Computed values

Ruddlesden-Popper Sr<sub>2</sub>TiO<sub>4</sub> [No. 139] was studied in r²SCAN+rVV10, where its bulk modulus equals 144 GPa.
orthorhombic Ba3 O1 Sb2 [No. 55] was studied in r2SCAN, where its bulk modulus equals 33 GPa.
Within r2SCAN, monoclinic C2 Ca2 Ni1 [No. 15] is found to have a bulk modulus of 65 GPa.
olivine-type Na<sub>2</sub>BeF<sub>4</sub> was studied in r2SCAN, where its bulk modulus equals 43 GPa.
cubic Ge2 In2 O7 [No. 227] was studied in r2SCAN, where its bulk modulus equals 229 GPa.
NiAs-type IrSn [No. 194] was studied in r2SCAN, where its bulk modulus equals 173 GPa.
hexagonal Li1 Mo1 O4 Rb1 [No. 173] was studied in r2SCAN, where its bulk modulus equals 27 GPa.
monoclinic F5 Fe1 Li2 [No. 15] was studied in r²SCAN+U, where its bulk modulus equals 58 GPa.
Within r²SCAN+rVV10, rhombohedral Cl1 Li3 Se3 Te1 [No. 160] is found to have a bulk modulus of 23 GPa.
δ-FeAl<sub>3</sub>Si<sub>2</sub> [No. 60] was studied in PBEsol, where its bulk modulus equals 125 GPa.
Within r2SCAN, tetragonal Nb1 Pt4 Rh4 [No. 139] is found to have a bulk modulus of 270 GPa.
Within r2SCAN, B2 TiCo [Pm-3m] is found to have a bulk modulus of 161 GPa. When it is measured, the bulk modulus is 154 GPa.